GFN1-xTB (tight binding) predicts that rock-salt PbTe (+1% [001] uniaxial strain) has a mean atomic volume of 30.5 Å³/atom. As measured, unstrained PbTe (Fm-3m) has a volume of 33.60 Å³/atom (diffraction).
r²SCAN predicts that HfTi2NbSi4 (Pmmm) (+2.4% biaxial strain in the (001) plane, other dimensions held) has a DOS within ~0.2 eV of EF of 0.554 states/eV per atom, an elastic strain energy of 14.99 meV atom⁻¹ and a mean biaxial stress (tension positive) of 6.114 GPa.
r²SCAN gives Y₃In₂AlN₆ (P4mm) (remark: doubtful: the result may have an error that comes from the set-up or the analysis) an electron effective mass m* of 0.22 m_0.
SevenNet-l3i5 (machine-learned potential) gives Co₃Ni₂Si₁₀ (Immm) (-3% isotropic strain within the (100) plane) a mean atomic volume of 12.6 Å³/atom.
GGA-PBE predicts that CuFeCoAu (Pmm2) (+1.6% isotropic strain within the (001) plane) has a calculated E_gap of 0.00 eV.
GGA-PBEsol predicts that ZrTaC₂ (R3̄m) (remark: without LO-TO splitting) has a highest optical phonon frequency at Γ of 696 cm^-1.
rev-vdW-DF2 predicts that YGe₂SbTe₅ (P3m1) (+0.75% isotropic strain within the (0001) plane) has a mean atomic volume of 30.6 Å³/atom.
MACE-MPA-0 (machine-learned potential) gives W₂GeSi₃ (Cm) (-1.2% isotropic strain within the (001) plane) a mean atomic volume of 13.7 Å³/atom.
MACE-MPA-0 (machine-learned potential) predicts that HfNi₆Al (P4/mmm) has a G_VRH of 90.69 GPa, an E_VRH of 231.7 GPa, a C11 of 270.3 GPa, a C12 of 127.0 GPa, a C13 of 134.8 GPa and a C33 of 231.1 GPa.
GGA-PBEsol gives CrFeB₈ (P2/m) (-1.5% [100] uniaxial strain) a mean atomic volume of 7.1 Å³/atom.
TPSS gives TiSi (P6₃/mmc) a DOS within ~0.2 eV of EF of 0.257 states/eV per atom.
GGA-PBEsol predicts that CaSeO₄ (Cmcm) (remark: without LO-TO splitting) has a highest optical phonon frequency at Γ of 879 cm^-1.
GGA-PBE gives TaNb3P4 (Pm) a lattice parameter along the a axis of 6.384 Å, a cell length b of 3.337 Å, a c of 6.589 Å, a ρ of 7.030 g/cm³, an average nearest-neighbor distance of 2.452 Å and an angle between the a and c axes of the conventional cell of 100.9 deg.
LDA+SOC predicts that a 2D sheet of WMoTe₄ (ε_biax = +1.2% in plane) has an electron affinity χ of 4.15 eV.
GGA-PBEsol predicts that CuPt-ordered Ga₂AsSb (R3m) (-3% [0001] uniaxial strain) (remark: doubtful: the gap is so narrow that the bands may be crossed or inverted) has a calculated E_gap of 0.03 eV. As measured, unstrained GaAs0.5Sb0.5 (alloy, F-43m) has a band gap of 0.81 eV.
rev-vdW-DF2 gives NbTa2C3 (P-3m1) a mean atomic volume of 11.1 Å³/atom.